Simulation summary

With DFT-HSE06, we obtain for aluminum phosphate (AlPO4) (space group Cc) a computed bandgap energy of 7.14 eV. Measurements on AlPO4 (phase not stated) find an optical gap of 8.1 eV. With DFT-r2SCAN, we obtain for Mo2N5Y (space group Cmcm) a computed bandgap energy of 0.00 eV. Calculations on magnesium silicon arsenide (MgSiAs2) (space group Pna21) with r2SCAN+rVV10 yield a computed bandgap energy of 1.75 eV. As measured, MgSiAs2 (I-42d) has a band gap of 1.83 eV. With DFT-r2SCAN, we obtain for KN12Sr5TaTi4V (space group P4mm) a computed bandgap energy of 0.00 eV. With DFT-r2SCAN, we obtain for B2C5LiN (space group Imm2) a computed bandgap energy of 0.81 eV. Calculations on AsInN4Zn2 (space group Pmn21) with DFT-r2SCAN yield a computed bandgap energy of 1.35 eV. Calculations on clinoenstatite (magnesium metasilicate) (space group P21/c) with an optimally tuned hybrid yield a computed bandgap energy of 8.75 eV. Experiment gives MgSiO3 (enstatite, Pbca) a band gap of 8.8 eV (300 K, normal-incidence specular reflectance). With DFT-HSE06, we obtain for LiNO2Y2 (space group R3m) a computed bandgap energy of 3.60 eV. With DFT-PBEsol, we obtain for NdNiO2 (space group P4/mmm) (remark: 4f levels left out) a computed bandgap energy of 0.00 eV. Calculations on AlMnSi2 (space group Cmc21) with DFT-r2SCAN yield a computed bandgap energy of 0.21 eV. Calculations on AgGeLiO2 (space group Iba2) with DFT-r2SCAN yield a computed bandgap energy of 1.15 eV. With DFT-HSE06, we obtain for Ba4CoFeN4 (space group P21/m) a computed bandgap energy of 0.28 eV.